First-principles data

Within a Pourbaix diagram (r2SCAN, with tabulated energies of ions and oxides), Sr2Mg14Cd3 in R-3m (pH: 7) is found to have a driving force to decompose in water at pH 7 and 0 V of 3.61 eV per atom, a share of its atoms other than O and H that dissolve or leave as gas at pH 7 and 0 V of 100 % and a volume of the solids with oxygen that it turns into at pH 7 and 0 V, over its own of 0.0.